Relaxed structures from a DFT study of Fe on Dy's site in Dy2O3 (Ia-3)

They can include metastable forms and reference structures, such as a clean host or a free molecule. Learned potentials proposed many of the starting structures, and made any amorphous part.

A periodic cell (Dy31FeO48, charge -1, atomic moments summing to 3.9 μB), relaxed in r2SCAN with forces of up to 0.16 eV/Å left:
80
Lattice="0 0 -10.5989 0 10.5989 0 10.5989 0 0" pbc="T T T"
Dy 7.958 2.306 -10.584
Dy 2.593 8.348 -10.586
O 3.795 1.394 -9.557
O 6.784 3.945 -9.565
O 1.482 6.667 -9.579
O 9.132 9.278 -9.627
O 9.431 1.613 -9.154
O 1.04 3.822 -9.229
O 6.34 6.825 -9.24
O 4.254 9.122 -9.242
O 6.634 1.038 -9.113
O 3.929 4.28 -9.096
O 9.203 6.372 -9.126
O 1.405 9.486 -9.048
Dy 5.29 2.661 -8.3
Dy 0.008 7.986 -8.314
Dy 2.952 0.008 -7.977
Dy 8.319 0.043 -7.999
Dy 2.295 5.316 -7.961
Dy 7.598 5.316 -7.965
Dy 10.574 2.655 -7.633
Dy 5.287 7.979 -7.622
O 1.361 1.067 -6.802
O 9.215 4.281 -6.798
O 3.917 6.367 -6.803
O 6.664 9.577 -6.811
O 4.248 1.524 -6.673
O 6.337 3.819 -6.676
O 1.033 6.813 -6.681
O 9.537 9.121 -6.704
O 6.782 6.689 -6.358
O 9.09 1.383 -6.325
O 1.499 3.959 -6.341
O 3.789 9.249 -6.348
Dy 5.293 0.023 -5.315
Dy 10.59 0.013 -5.319
Dy 2.631 2.323 -5.31
Dy 7.947 3.005 -5.301
Dy 5.286 5.315 -5.309
Dy 10.593 5.311 -5.301
Dy 2.629 7.629 -5.308
Dy 7.936 8.315 -5.326
O 6.793 1.384 -4.251
O 3.792 3.945 -4.258
O 9.085 6.689 -4.263
O 1.466 9.231 -4.256
O 1.012 1.509 -3.96
O 9.548 3.814 -3.929
O 4.238 6.812 -3.938
O 6.331 9.113 -3.936
O 3.916 1.058 -3.817
O 6.657 4.267 -3.809
O 1.355 6.372 -3.8
O 9.205 9.571 -3.839
Dy 5.286 2.657 -2.995
Dy 10.562 7.985 -2.991
Dy 8.288 5.296 -2.658
Dy 2.287 0.038 -2.643
Dy 2.975 5.319 -2.648
Dy 7.607 10.591 -2.638
Dy 0.02 2.615 -2.268
Dy 5.271 7.963 -2.31
O 1.354 4.295 -1.499
O 6.662 6.36 -1.508
O 3.892 9.562 -1.506
O 9.255 0.98 -1.446
O 6.341 1.494 -1.392
O 4.252 3.826 -1.376
O 9.543 6.783 -1.389
O 0.968 9.166 -1.35
O 1.595 1.463 -1.169
O 9.095 3.914 -1.057
O 6.756 9.233 -1.054
O 3.783 6.694 -1.046
Fe 10.304 10.293 -0.292
Dy 5.273 0.021 -0.013
Dy 2.63 2.992 -0.015
Dy 5.284 5.323 -0.003
Dy 10.585 5.302 -0.001
Dy 7.954 7.634 -0.034

A periodic cell (Dy31FeO48, charge -1, atomic moments summing to 3.9 μB), relaxed in r2SCAN with forces of up to 0.11 eV/Å left:
80
Lattice="0 0 -10.5989 0 10.5989 0 10.5989 0 0" pbc="T T T"
Dy 2.621 2.972 -10.584
Dy 7.962 7.628 -10.591
Dy 5.301 10.593 -10.596
Fe 0.169 0.161 -10.446
O 3.817 1.376 -9.553
O 6.798 3.919 -9.556
O 1.488 6.685 -9.555
O 9.05 9.181 -9.494
O 9.61 1.435 -9.264
O 1.038 3.822 -9.219
O 6.336 6.795 -9.227
O 4.238 9.113 -9.22
O 6.684 1.04 -9.103
O 3.921 4.253 -9.093
O 9.223 6.328 -9.106
O 1.339 9.598 -9.134
Dy 5.308 2.645 -8.297
Dy 10.581 7.993 -8.329
Dy 2.963 0.011 -7.972
Dy 7.606 5.295 -7.957
Dy 8.312 10.578 -7.979
Dy 2.293 5.312 -7.947
Dy 0.01 2.62 -7.627
Dy 5.291 7.955 -7.61
O 1.373 1.044 -6.771
O 9.227 4.241 -6.806
O 3.92 6.346 -6.792
O 6.667 9.553 -6.797
O 4.25 1.501 -6.671
O 6.341 3.801 -6.669
O 1.036 6.802 -6.672
O 9.565 9.101 -6.654
O 9.11 1.375 -6.355
O 3.784 9.23 -6.35
O 1.494 3.924 -6.344
O 6.788 6.669 -6.347
Dy 10.59 -0.001 -5.288
Dy 2.645 2.3 -5.287
Dy 7.953 2.983 -5.3
Dy 5.294 5.299 -5.297
Dy 10.589 5.302 -5.302
Dy 2.633 7.611 -5.295
Dy 7.946 8.292 -5.299
Dy 5.29 10.595 -5.296
O 6.792 1.367 -4.253
O 9.089 6.666 -4.254
O 1.485 9.229 -4.253
O 3.798 3.927 -4.249
O 1.04 1.494 -3.913
O 9.55 3.8 -3.924
O 4.244 6.792 -3.926
O 6.331 9.092 -3.932
O 3.917 1.041 -3.794
O 6.666 4.248 -3.804
O 1.359 6.344 -3.795
O 9.217 9.55 -3.806
Dy 5.293 2.64 -2.984
Dy 10.595 7.972 -2.96
Dy 7.625 0.004 -2.627
Dy 2.979 5.296 -2.639
Dy 8.288 5.296 -2.644
Dy 2.26 10.595 -2.602
Dy 10.578 2.621 -2.28
Dy 5.289 7.95 -2.302
O 9.188 1.099 -1.54
O 1.371 4.246 -1.482
O 6.656 6.335 -1.506
O 3.927 9.567 -1.494
O 6.329 1.49 -1.366
O 4.24 3.793 -1.365
O 9.544 6.789 -1.373
O 1.068 9.091 -1.383
O 1.452 1.351 -0.995
O 9.096 3.938 -1.028
O 3.791 6.673 -1.041
O 6.782 9.22 -1.047
Dy 7.992 2.261 -0.009
Dy 5.296 5.294 -0.001
Dy 10.593 5.305 0
Dy 2.607 8.319 -0.011

A periodic cell (Dy31FeO48, charge -2, atomic moments summing to 3 μB), relaxed in r2SCAN with forces of up to 0.19 eV/Å left:
80
Lattice="0 0 -10.5989 0 10.5989 0 10.5989 0 0" pbc="T T T"
Dy 5.274 5.271 -10.582
Dy 10.58 5.3 -10.594
Dy 7.937 7.586 -10.566
Dy 2.602 8.3 -10.552
Dy 5.308 10.578 -10.574
Dy 2.585 2.946 -10.532
Fe 0.201 0.952 -10.442
O 1.474 6.64 -9.566
O 3.829 1.363 -9.536
O 6.777 3.899 -9.544
O 8.898 9.065 -9.348
O 9.494 1.496 -9.183
O 1.023 3.877 -9.172
O 6.316 6.745 -9.205
O 4.32 9.112 -9.198
O 6.672 1.04 -9.083
O 3.906 4.23 -9.074
O 9.204 6.254 -9.115
O 1.478 9.37 -8.914
Dy 5.295 2.623 -8.279
Dy 10.557 7.976 -8.303
Dy 2.97 10.578 -7.951
Dy 8.284 10.559 -7.951
Dy 2.281 5.312 -7.946
Dy 7.601 5.266 -7.949
Dy 0.036 2.607 -7.608
Dy 5.31 7.946 -7.594
O 9.22 4.221 -6.788
O 3.929 6.332 -6.784
O 6.67 9.542 -6.757
O 1.39 1.035 -6.739
O 1.02 6.764 -6.664
O 4.268 1.493 -6.634
O 6.336 3.784 -6.649
O 9.563 9.088 -6.608
O 9.121 1.365 -6.319
O 1.505 3.907 -6.325
O 6.795 6.648 -6.327
O 3.817 9.206 -6.318
Dy 2.645 2.281 -5.264
Dy 7.953 2.962 -5.288
Dy 5.289 5.283 -5.281
Dy 10.586 5.274 -5.304
Dy 2.63 7.586 -5.309
Dy 7.953 8.277 -5.277
Dy 5.295 10.575 -5.273
Dy 10.593 10.584 -5.278
O 9.083 6.633 -4.266
O 1.48 9.197 -4.306
O 6.795 1.348 -4.236
O 3.795 3.917 -4.225
O 1.048 1.471 -3.907
O 9.541 3.787 -3.92
O 4.238 6.782 -3.912
O 6.339 9.072 -3.908
O 3.924 1.014 -3.784
O 6.653 4.227 -3.792
O 1.364 6.299 -3.811
O 9.222 9.53 -3.779
Dy 5.279 2.618 -2.967
Dy 0.011 7.927 -2.969
Dy 2.976 5.293 -2.61
Dy 8.272 5.289 -2.64
Dy 2.288 10.503 -2.617
Dy 7.636 10.586 -2.61
Dy 10.59 2.629 -2.304
Dy 5.285 7.937 -2.279
O 9.181 1.14 -1.557
O 1.37 4.231 -1.466
O 6.633 6.302 -1.5
O 1.232 8.882 -1.495
O 3.971 9.563 -1.474
O 6.329 1.483 -1.358
O 4.231 3.772 -1.351
O 9.521 6.786 -1.377
O 1.573 1.309 -1.097
O 9.064 3.95 -1.043
O 3.804 6.65 -1.011
O 6.796 9.201 -1.042
Dy 7.952 2.288 -0.016

A periodic cell (Dy31FeO48, charge -2, atomic moments summing to 3 μB), relaxed in r2SCAN with forces of up to 0.11 eV/Å left:
80
Lattice="0 0 -10.5989 0 10.5989 0 10.5989 0 0" pbc="T T T"
Dy 2.64 8.305 -10.54
O 3.794 1.383 -9.564
O 6.769 3.935 -9.576
O 1.488 6.628 -9.595
O 9.012 9.177 -9.506
O 1.056 3.802 -9.237
O 9.208 6.302 -9.15
O 6.343 6.798 -9.245
O 4.322 9.125 -9.233
O 6.621 1.035 -9.127
O 9.361 1.707 -9.109
O 3.928 4.269 -9.108
O 1.513 9.373 -8.926
Dy 5.289 2.651 -8.31
Dy 10.576 7.997 -8.343
Dy 8.33 0.038 -8.037
Dy 2.293 5.309 -7.971
Dy 7.606 5.295 -7.982
Dy 2.985 10.593 -7.963
Dy 10.58 2.66 -7.627
Dy 5.318 7.971 -7.623
O 1.388 1.074 -6.82
O 9.222 4.283 -6.788
O 3.924 6.359 -6.819
O 6.68 9.581 -6.814
O 4.274 1.522 -6.666
O 6.342 3.805 -6.687
O 1.026 6.794 -6.689
O 9.563 9.119 -6.7
O 6.794 6.67 -6.371
O 9.12 1.387 -6.307
O 1.509 3.961 -6.337
O 3.82 9.236 -6.335
Dy 7.952 8.317 -5.351
Dy 0.003 0.011 -5.345
Dy 5.315 0.013 -5.315
Dy 2.645 2.321 -5.318
Dy 7.959 2.994 -5.307
Dy -0.001 5.321 -5.301
Dy 5.294 5.307 -5.321
Dy 2.621 7.62 -5.327
O 6.798 1.379 -4.26
O 3.801 3.943 -4.266
O 9.085 6.691 -4.271
O 1.469 9.223 -4.272
O 1.038 1.516 -3.984
O 4.238 6.802 -3.956
O 9.556 3.811 -3.937
O 6.333 9.094 -3.948
O 9.183 9.578 -3.918
O 3.924 1.047 -3.822
O 6.661 4.259 -3.824
O 1.362 6.366 -3.809
Dy 5.294 2.645 -3.004
Dy 10.542 8.014 -2.985
Dy 2.978 5.321 -2.656
Dy 8.294 5.297 -2.666
Dy 2.3 10.597 -2.654
Dy 7.618 10.563 -2.643
Dy 0.029 2.624 -2.305
Dy 5.277 7.95 -2.318
O 9.188 1.086 -1.505
O 1.367 4.276 -1.519
O 6.655 6.334 -1.533
O 3.916 9.548 -1.507
O 6.327 1.483 -1.408
O 4.255 3.812 -1.387
O 9.552 6.756 -1.405
O 1.108 9.015 -1.339
O 1.603 1.442 -1.195
O 9.097 3.921 -1.076
O 3.801 6.674 -1.051
O 6.742 9.213 -1.073
Fe 10.377 10.313 -0.89
Dy 5.285 0.011 -0.027
Dy 7.956 2.316 -0.001
Dy 2.63 2.973 -0.027
Dy 5.293 5.313 -0.014
Dy 10.59 5.287 -0.016
Dy 7.978 7.643 -0.035

A periodic cell (Dy31FeO48, charge -3, atomic moments summing to 2.2 μB), relaxed in r2SCAN with forces of up to 0.14 eV/Å left:
80
Lattice="0 0 -10.5989 0 10.5989 0 10.5989 0 0" pbc="T T T"
Dy 5.279 5.285 -10.596
Dy 7.94 7.602 -10.592
Dy 5.34 10.588 -10.59
Dy 2.583 2.921 -10.534
O 3.928 1.402 -9.568
O 6.798 3.936 -9.573
O 1.487 6.707 -9.545
Fe 0.26 0.374 -9.401
O 8.874 9.089 -9.379
O 9.483 1.627 -9.283
O 1.024 3.901 -9.198
O 6.319 6.779 -9.226
O 4.28 9.135 -9.208
O 6.705 1.061 -9.114
O 3.939 4.272 -9.067
O 9.219 6.311 -9.106
O 1.408 9.513 -9.049
Dy 5.339 2.657 -8.307
Dy 10.533 8.015 -8.303
Dy 8.323 0.008 -7.966
Dy 2.983 0.099 -8.001
Dy 2.292 5.323 -7.957
Dy 7.62 5.284 -7.957
Dy 0.109 2.551 -7.629
Dy 5.304 7.973 -7.61
O 9.228 4.248 -6.798
O 3.937 6.351 -6.792
O 6.67 9.558 -6.781
O 4.283 1.533 -6.671
O 6.362 3.805 -6.657
O 1.031 6.8 -6.687
O 1.466 1.009 -6.629
O 9.53 9.042 -6.59
O 3.801 9.233 -6.354
O 9.13 1.391 -6.315
O 1.528 3.925 -6.336
O 6.788 6.66 -6.346
Dy 5.285 -0.001 -5.314
Dy 2.647 2.291 -5.255
Dy 7.986 2.989 -5.285
Dy 5.298 5.295 -5.293
Dy 10.595 5.287 -5.326
Dy 2.634 7.612 -5.32
Dy 7.934 8.277 -5.286
Dy 10.595 10.584 -5.295
O 6.769 1.377 -4.28
O 9.082 6.638 -4.277
O 1.469 9.204 -4.325
O 3.806 3.943 -4.227
O 1.014 1.481 -3.941
O 9.58 3.821 -3.926
O 4.251 6.802 -3.929
O 6.305 9.092 -3.943
O 3.925 1.026 -3.813
O 6.669 4.244 -3.794
O 1.379 6.315 -3.836
O 9.206 9.522 -3.784
Dy 5.27 2.636 -2.978
Dy 0.016 7.943 -2.995
Dy 7.613 0.019 -2.664
Dy 2.984 5.312 -2.614
Dy 8.303 5.292 -2.647
Dy 2.285 10.56 -2.611
Dy 0.039 2.608 -2.287
Dy 5.294 7.955 -2.302
O 9.076 1.26 -1.728
O 1.384 4.321 -1.453
O 6.644 6.319 -1.52
O 1.254 8.887 -1.529
O 3.983 9.576 -1.486
O 6.283 1.477 -1.386
O 4.246 3.805 -1.355
O 9.528 6.81 -1.389
O 1.7 1.502 -1.262
O 6.811 9.209 -1.075
O 9.11 3.989 -1.026
O 3.812 6.683 -1.024
Dy 7.975 2.305 -0.086
Dy 0.005 5.331 -0.002
Dy 2.623 8.318 -0.001

A periodic cell (Dy31FeO48, charge +1, atomic moments summing to 3.9 μB), relaxed in r2SCAN with forces of up to 0.20 eV/Å left:
80
Lattice="0 0 -10.5989 0 10.5989 0 10.5989 0 0" pbc="T T T"
Dy 7.996 2.239 -10.573
Dy 2.652 2.995 -10.572
Dy 5.295 5.299 -10.597
Dy 10.594 5.3 -10.594
Dy 5.299 10.597 -10.595
O 3.837 1.383 -9.551
O 6.829 3.9 -9.566
O 1.474 6.741 -9.561
O 9.045 9.178 -9.539
O 9.835 1.261 -9.374
O 1.206 9.795 -9.302
O 1.042 3.832 -9.222
O 6.329 6.795 -9.226
O 4.162 9.105 -9.232
O 6.723 1.036 -9.105
O 3.932 4.262 -9.084
O 9.227 6.341 -9.102
Dy 5.322 2.659 -8.291
Dy 10.553 7.982 -8.345
Dy 2.972 0.055 -7.955
Dy 8.311 10.531 -7.965
Dy 2.297 5.336 -7.945
Dy 7.608 5.297 -7.948
Dy 0.052 2.635 -7.619
Dy 5.272 7.944 -7.61
O 1.382 1.04 -6.768
O 9.241 4.236 -6.812
O 3.911 6.358 -6.779
O 6.668 9.546 -6.801
O 4.245 1.491 -6.682
O 6.349 3.802 -6.67
O 1.028 6.816 -6.676
O 9.564 9.091 -6.663
O 9.123 1.37 -6.414
O 1.489 3.92 -6.357
O 3.77 9.249 -6.354
O 6.783 6.674 -6.349
Dy 10.593 0.002 -5.296
Dy 2.657 2.318 -5.284
Dy 7.961 2.976 -5.315
Dy 5.296 5.3 -5.296
Dy 10.594 5.302 -5.298
Dy 2.627 7.623 -5.281
Dy 7.934 8.283 -5.305
Dy 5.295 10.598 -5.295
O 6.82 1.35 -4.238
O 3.812 3.924 -4.244
O 9.103 6.684 -4.23
O 1.478 9.233 -4.169
O 1.036 1.511 -3.909
O 9.558 3.783 -3.915
O 4.237 6.794 -3.924
O 6.343 9.107 -3.91
O 3.922 1.052 -3.784
O 6.68 4.24 -3.814
O 1.35 6.361 -3.778
O 9.21 9.562 -3.82
Dy 5.32 2.653 -2.981
Dy 10.538 7.962 -2.971
Dy 2.275 0.061 -2.627
Dy 2.982 5.297 -2.648
Dy 8.286 5.271 -2.646
Dy 7.616 10.54 -2.637
Dy 0.018 2.635 -2.259
Dy 5.267 7.938 -2.302
O 1.368 4.232 -1.493
O 6.648 6.33 -1.513
O 3.866 9.566 -1.487
O 6.431 1.491 -1.359
O 4.254 3.793 -1.363
O 9.553 6.771 -1.368
O 9.386 0.821 -1.309
O 0.78 9.353 -1.237
O 1.47 1.374 -0.973
O 9.109 3.863 -1.037
O 3.758 6.695 -1.03
O 6.749 9.212 -1.045
Fe 0.049 0.053 -0.028
Dy 7.937 7.605 -0.006
Dy 2.597 8.361 -0.016

A periodic cell (Dy31FeO48, charge -1, atomic moments summing to 3.9 μB), relaxed in r2SCAN with forces of up to 0.17 eV/Å left:
80
Lattice="0 0 -10.5989 0 10.5989 0 10.5989 0 0" pbc="T T T"
Dy 2.645 2.994 -10.58
Dy 7.959 7.624 -10.589
Dy 5.319 10.596 -10.593
Fe 0.383 0.383 -10.216
O 6.806 3.918 -9.564
O 3.83 1.384 -9.548
O 1.495 6.704 -9.542
O 8.965 9.133 -9.405
O 9.637 1.448 -9.265
O 1.051 3.83 -9.215
O 6.333 6.788 -9.229
O 4.252 9.123 -9.21
O 6.704 1.058 -9.103
O 3.925 4.256 -9.098
O 9.239 6.316 -9.101
O 1.334 9.637 -9.15
Dy 5.322 2.653 -8.299
Dy 10.564 7.998 -8.333
Dy 2.994 0.018 -7.953
Dy 7.61 5.296 -7.962
Dy 8.297 10.582 -7.957
Dy 2.3 5.322 -7.946
Dy 0.018 2.645 -7.605
Dy 5.303 7.956 -7.608
O 1.384 1.05 -6.769
O 9.227 4.25 -6.802
O 3.929 6.348 -6.793
O 6.672 9.56 -6.789
O 4.255 1.501 -6.673
O 6.348 3.805 -6.669
O 1.035 6.807 -6.681
O 9.58 9.11 -6.638
O 9.123 1.39 -6.346
O 1.5 3.926 -6.344
O 6.798 6.672 -6.349
O 3.797 9.228 -6.348
Dy 10.595 0.006 -5.28
Dy 2.653 2.301 -5.277
Dy 7.956 2.991 -5.295
Dy 5.304 5.305 -5.294
Dy 10.592 5.31 -5.308
Dy 2.637 7.611 -5.303
Dy 7.956 8.293 -5.295
Dy 5.291 10.592 -5.288
O 6.787 1.37 -4.266
O 3.805 3.931 -4.251
O 9.088 6.659 -4.265
O 1.496 9.239 -4.283
O 1.058 1.497 -3.896
O 9.559 3.81 -3.926
O 4.249 6.799 -3.927
O 6.334 9.088 -3.94
O 3.918 1.036 -3.792
O 6.672 4.25 -3.801
O 1.369 6.333 -3.811
O 9.223 9.55 -3.801
Dy 5.296 2.638 -2.988
Dy 0.01 7.96 -2.974
Dy 7.624 0.011 -2.639
Dy 2.991 5.304 -2.642
Dy 8.293 5.304 -2.643
Dy 2.267 10.565 -2.602
Dy 10.582 2.641 -2.301
Dy 5.304 7.956 -2.306
O 9.134 1.194 -1.632
O 1.39 4.253 -1.477
O 6.658 6.334 -1.511
O 1.194 8.968 -1.466
O 3.962 9.581 -1.489
O 6.316 1.498 -1.36
O 4.25 3.797 -1.371
O 9.549 6.799 -1.376
O 1.449 1.334 -0.962
O 9.11 3.962 -1.018
O 3.81 6.673 -1.039
O 6.798 9.223 -1.05
Dy 7.998 2.266 -0.034
Dy 0.006 5.319 -0.004
Dy 5.31 5.291 -0.007
Dy 2.641 8.298 -0.018

A periodic cell (Dy31FeO48, charge -1, atomic moments summing to 3.9 μB), relaxed in r2SCAN:
80
Lattice="0 0 -10.5989 0 10.5989 0 10.5989 0 0" pbc="T T T"
Dy 7.994 2.264 -10.591
Dy 2.622 2.965 -10.598
O 3.816 1.376 -9.555
O 6.803 3.922 -9.557
O 1.494 6.678 -9.567
O 9.115 9.228 -9.565
O 9.57 1.472 -9.24
O 1.046 3.819 -9.226
O 6.347 6.804 -9.234
O 4.246 9.111 -9.23
O 6.674 1.035 -9.105
O 3.929 4.257 -9.097
O 9.226 6.345 -9.113
O 1.358 9.576 -9.128
Dy 5.306 2.648 -8.3
Dy 0.003 7.992 -8.334
Dy 2.963 0.005 -7.977
Dy 2.3 5.309 -7.954
Dy 7.611 5.301 -7.962
Dy 8.33 10.591 -7.996
Dy 0.004 2.622 -7.641
Dy 5.295 7.96 -7.616
O 1.375 1.046 -6.784
O 9.231 4.249 -6.809
O 3.926 6.349 -6.796
O 6.674 9.555 -6.805
O 4.255 1.503 -6.672
O 6.347 3.804 -6.674
O 1.042 6.802 -6.677
O 9.563 9.103 -6.677
O 9.111 1.372 -6.352
O 6.792 6.672 -6.35
O 3.792 9.232 -6.351
O 1.501 3.928 -6.347
Dy 5.298 0 -5.302
Dy 10.598 -0.001 -5.302
Dy 2.645 2.302 -5.294
Dy 7.96 2.986 -5.305
Dy 5.298 5.299 -5.302
Dy 10.598 5.299 -5.302
Dy 2.637 7.613 -5.299
Dy 7.951 8.296 -5.31
O 6.804 1.367 -4.253
O 3.804 3.927 -4.253
O 9.095 6.669 -4.257
O 1.486 9.226 -4.252
O 1.033 1.495 -3.927
O 9.554 3.796 -3.926
O 4.249 6.794 -3.93
O 6.341 9.095 -3.933
O 3.923 1.043 -3.799
O 6.671 4.249 -3.808
O 1.365 6.35 -3.795
O 9.222 9.553 -3.82
Dy 5.301 2.639 -2.988
Dy 10.592 7.977 -2.963
Dy 2.266 0.007 -2.608
Dy 2.985 5.296 -2.642
Dy 8.297 5.29 -2.649
Dy 7.633 10.592 -2.627
Dy 10.594 2.606 -2.27
Dy 5.29 7.951 -2.304
O 9.238 1.023 -1.476
O 1.37 4.253 -1.491
O 6.667 6.341 -1.507
O 3.922 9.563 -1.499
O 6.35 1.488 -1.374
O 4.25 3.794 -1.37
O 9.551 6.779 -1.378
O 1.027 9.125 -1.365
O 1.481 1.37 -1.039
O 9.102 3.92 -1.037
O 3.794 6.676 -1.047
O 6.78 9.222 -1.049
Dy 5.298 0 -0.003
Fe 10.597 0 -0.002
Dy 5.298 5.299 -0.002
Dy 10.597 5.299 -0.002
Dy 7.974 7.633 -0.007
Dy 2.602 8.334 -0.012

A periodic cell (Dy63FeO96, charge -1, atomic moments summing to 3.9 μB), relaxed in r2SCAN:
160
Lattice="-10.5989 -10.5989 0 -10.5989 0 -10.5989 0 -10.5989 -10.5989" pbc="T T T"
Fe -21.039 -21.047 -21.055
O -12.131 -12.009 -20.099
O -14.853 -14.401 -19.827
O -17.272 -16.943 -19.695
Dy -13.588 -15.891 -18.551
Dy -12.879 -10.618 -18.583
Dy -15.889 -13.244 -18.205
Dy -10.588 -7.974 -18.23
O -17.267 -14.847 -17.388
O -14.52 -11.641 -17.39
O -9.221 -9.552 -17.376
O -16.946 -19.696 -17.27
O -14.849 -17.391 -17.265
O -11.626 -12.093 -17.253
O -12.082 -9.222 -16.952
O -19.698 -17.27 -16.944
O -14.397 -14.523 -16.939
Dy -13.245 -18.205 -15.887
Dy -15.897 -15.896 -15.895
Dy -10.6 -15.89 -15.901
Dy -18.552 -13.585 -15.888
Dy -13.242 -12.898 -15.902
Dy -15.9 -10.598 -15.891
Dy -10.6 -10.593 -15.896
Dy -7.946 -8.287 -15.896
O -14.401 -19.828 -14.851
O -14.398 -9.226 -14.853
O -17.391 -17.265 -14.847
O -12.095 -14.521 -14.848
O -9.1 -11.967 -14.847
O -11.642 -17.388 -14.52
O -16.94 -14.396 -14.522
O -14.85 -12.094 -14.521
O -9.549 -9.099 -14.517
O -11.643 -6.799 -14.528
O -14.524 -16.939 -14.396
O -9.227 -14.852 -14.399
O -19.83 -14.848 -14.396
O -11.971 -11.638 -14.393
O -6.67 -9.552 -14.399
Dy -15.891 -18.551 -13.586
Dy -10.597 -13.245 -13.592
Dy -18.207 -15.888 -13.243
Dy -12.899 -15.902 -13.24
Dy -13.592 -10.596 -13.245
Dy -8.289 -10.596 -13.246
Dy -2.964 -10.592 -13.227
Dy -12.91 -5.296 -13.25
Dy -10.616 -18.579 -12.881
Dy -15.905 -13.24 -12.897
Dy -5.297 -13.249 -12.91
Dy -10.598 -7.945 -12.904
O -12.001 -20.1 -12.13
O -9.224 -16.946 -12.081
O -14.523 -14.847 -12.094
O -17.26 -11.626 -12.093
O -6.674 -11.644 -12.092
O -11.968 -9.554 -12.09
O -9.224 -6.346 -12.094
O -11.641 -14.392 -11.97
O -20.12 -12.104 -11.987
O -9.554 -12.091 -11.967
O -14.848 -9.099 -11.968
O -4.265 -9.108 -11.966
O -6.344 -6.792 -11.97
O -11.65 -3.813 -11.973
O -3.813 -11.975 -11.651
O -12.093 -17.254 -11.625
O -17.393 -14.519 -11.64
O -6.801 -14.527 -11.643
O -14.396 -11.969 -11.638
O -9.1 -9.224 -11.638
O -12.094 -6.674 -11.645
Dy -7.975 -18.227 -10.589
Dy -15.892 -15.9 -10.598
Dy -10.594 -15.894 -10.599
Dy -13.247 -13.59 -10.596
Dy -18.586 -12.877 -10.614
Dy -7.945 -12.903 -10.596
Dy -15.899 -10.598 -10.594
Dy -10.596 -10.595 -10.595
Dy -5.289 -10.599 -10.599
Dy -13.248 -8.288 -10.596
Dy -2.6 -8.335 -10.608
Dy -7.945 -7.601 -10.595
Dy -10.6 -5.292 -10.598
Dy -13.229 -2.966 -10.592
O -12.092 -11.966 -9.553
O -17.379 -9.22 -9.553
O -6.792 -9.225 -9.553
O -14.401 -6.669 -9.553
O -3.793 -6.678 -9.557
O -9.106 -3.918 -9.559
O -9.099 -14.516 -9.547
O -0.99 -9.157 -9.261
O -9.554 -17.375 -9.221
O -14.853 -14.399 -9.226
O -16.951 -12.082 -9.224
O -6.344 -12.094 -9.223
O -11.64 -9.099 -9.223
O -9.552 -6.794 -9.224
O -11.968 -14.844 -9.099
O -9.224 -11.638 -9.1
O -3.914 -9.558 -9.106
O -14.52 -9.549 -9.099
O -6.669 -6.34 -9.101
O -11.968 -4.27 -9.108
O -9.253 -1.004 -9.142
Dy -10.596 -13.245 -8.287
Dy -5.285 -7.951 -8.3
Dy -15.899 -7.946 -8.287
Dy -10.609 -2.605 -8.332
Dy -18.231 -10.589 -7.974
Dy -8.3 -5.287 -7.952
Dy -2.989 -5.305 -7.955
Dy -8.288 -15.896 -7.944
Dy -12.905 -10.596 -7.944
Dy -7.601 -10.594 -7.945
Dy -10.595 -7.945 -7.6
Dy -5.309 -2.643 -7.611
O -14.529 -11.642 -6.8
O -9.225 -9.553 -6.794
O -1.365 -6.352 -6.808
O -11.972 -6.344 -6.792
O -6.674 -4.253 -6.797
O -9.553 -14.398 -6.667
O -11.645 -12.091 -6.673
O -6.34 -9.1 -6.67
O -4.253 -6.796 -6.675
O -9.556 -3.795 -6.678
O -3.807 -3.928 -6.351
O -6.808 -1.365 -6.353
O -6.794 -11.97 -6.343
O -12.094 -9.224 -6.343
O -9.101 -6.669 -6.341
Dy -13.25 -12.909 -5.297
Dy -10.599 -10.598 -5.29
Dy -7.95 -8.298 -5.288
Dy -2.643 -7.61 -5.309
Dy -5.299 -5.298 -5.3
Dy -0.002 -5.298 -5.298
Dy -7.955 -2.989 -5.306
Dy -5.302 -0.001 -5.299
O -9.108 -11.965 -4.26
O -6.797 -6.673 -4.254
O -1.503 -3.932 -4.257
O -9.559 -9.102 -3.919
O -6.351 -3.807 -3.93
O -4.26 -1.503 -3.935
O -11.975 -11.649 -3.813
O -6.678 -9.554 -3.795
O -3.928 -6.35 -3.809
Dy -10.595 -13.222 -2.959
Dy -5.305 -7.953 -2.99
Dy -8.334 -10.601 -2.604
Dy -7.611 -5.307 -2.644
O -3.936 -4.261 -1.504
O -6.353 -6.807 -1.366
O -9.145 -9.247 -1.003
Dy -5.301 -5.3 -0.001
